Simulation summary

K2SnO3 (Pnma) by r2SCAN -> mass per unit volume 3.88 g/cm^3, formation energy ΔE$_{cp}$ relative to the most competing phases -22 meV per atom, cohesive energy of the solid 4.03 eV per atom [measured: density = 3.83 g/cm³ (X-ray density, X-ray diffraction)]
ordered Hg$_{0.25}$Cd$_{0.75}$Se (C2/m) by r2SCAN -> formation energy from the elements -0.5 eV per atom
BaGa$_4$As$_4$O$_{13}$ (I-4) by r2SCAN -> magnetization M 0.0 μB/atom
Ga$_2$GeS (I-42d) by r2SCAN, of the electrons alone, at long wavelengths -> refractive index 3.339, Δn 0.157
stannous oxide (SnO) (Fm-3) by r2SCAN -> formation energy from the elements -1.2 eV per atom [measured: SnO (P4/nmm): formation enthalpy = -285.8 kJ/mol, or -1.481 eV/atom (298 K, Barin thermochemical tables)]
Na$_2$B$_2$O$_3$(OH)$_2$ (C2) by r2SCAN -> magnetization M 0.0 μB/atom
Y7Ru2Rh4Cl2 (I4/mmm) by r2SCAN+rVV10 -> transport spin polarisation P$_t$ (negative for minority spin) 0.0 %, v$_F$ (rms) 5.29 10⁵ m/s, minimum directional plasma frequency 0.27 eV, ρ$_{0λ}$ 25.9 10⁻¹⁶ Ω m², ρ$_{0λ}$ along the optimal transport axis 17.4 10⁻¹⁶ Ω m², maximum plasma frequency over all directions 4.05 eV
TbMgNiH$_4$ (P2$_1$3), compare: mixture by LDA (remark: 4f levels left out) -> LDA equilibrium volume 9.88 Å³/atom, E$_f$ (LDA) -0.521 eV per atom
La$_2$MgAl$_3$ (R-3m) by PBE -> mass per unit volume 4.49 g/cm^3, formation energy ΔE$_{cp}$ relative to the most competing phases 0 meV per atom, cohesive energy of the solid 3.78 eV per atom, electronic density of states at the Fermi level N(E$_F$) 0.55 per eV per atom
lithium orthogermanate (Li$_4$GeO$_4$) (Cmcm) by r2SCAN -> electron density-of-states effective mass 0.58 m0, minimum directional electron effective mass 0.55 m0, m*$_e$ along the heaviest axis 0.63 m0, interband spacing to the next-higher band at the electron band edge 1.72 eV, hole density-of-states effective mass 4.98 m0, smallest principal effective mass of holes 1.60 m0
cesium tetratellurite (Cs$_2$Te$_4$O$_9$) (P1) by r2SCAN -> formation energy from the elements -1.3 eV per atom
ZrV$_2$H$_4$ (I4$_1$/a) by r2SCAN -> formation energy from the elements -0.4 eV per atom
InNbO3 (R-3) by r2SCAN -> minimum directional electron effective mass 1.97 m0, m*$_e$ along the heaviest axis 2.09 m0, electron density-of-states effective mass 7.97 m0, interband spacing to the next-higher band at the electron band edge 0.35 eV, smallest vertical gap to the next band up among states near the conduction band edge 0.05 eV, smallest principal effective mass of holes 0.43 m0
PtZnSi (Pnma) by r2SCAN, for the best-conducting or the mean polarisation -> lowest plasmon energy ħω_p (highest-conductivity or averaged polarization) 17.63 eV
CaMg3Te4 (R-3m) by r2SCAN+rVV10 -> theoretical band gap E$_g$ 2.0 eV
PdAu$_3$Tl$_2$Sb$_2$ (Pm) by PBEsol -> formation energy from the elements -0.1 eV per atom
Cs$_4$Th$_3$O$_8$ (R-3m) by r2SCAN -> volume per atom 23 Å³/atom
Li3Cu2P2 (R-3m) by PBEsol -> volume per atom 13 Å³/atom
double perovskite Ba2CdWO6 by a calculation of effective masses (r2SCAN on HSE06's structure, without spin-orbit coupling) -> average hole effective mass (r2SCAN) 0.84 m0, electron density-of-states effective mass 3.94 m0, minimum directional electron effective mass 1.87 m0, m*$_e$ along the heaviest axis 1.87 m0, interband spacing to the next-higher band at the electron band edge 0.92 eV, hole density-of-states effective mass 9.14 m0
Be2Os(CN)6 (P1, triclinic) by r2SCAN+rVV10 -> formation energy ΔE$_{cp}$ relative to the most competing phases 244 meV per atom
BaCu (P6$_3$/mmc) by r2SCAN -> mass per unit volume 4.65 g/cm^3, cohesive energy of the solid 3.01 eV per atom, electronic density of states at the Fermi level N(E$_F$) 0.53 per eV per atom
Cs$_2$HgS$_2$ (Pbam) by DD-r2SCANH with spin-orbit coupling -> energy by which the lowest direct gap exceeds the band gap with the DD-r2SCANH functional 0.07 eV
CaZnNCl (P63mc) by r2SCAN -> theoretical band gap E$_g$ 2.1 eV
scandium oxyhydroxide (ScO(OH)) (Cmc2$_1$) by HSE06+D3 -> magnetization M 0.0 μB/atom